cubic aluminum antimonide, geometry optimized at the r²SCAN+rVV10 level
functional: AFQMC, under hydrostatic pressure
remark: in a supercell of 8 atoms, carried to the infinite crystal by the RPA
bulk modulus K: 61 GPa
observed: bulk modulus 58.2 GPa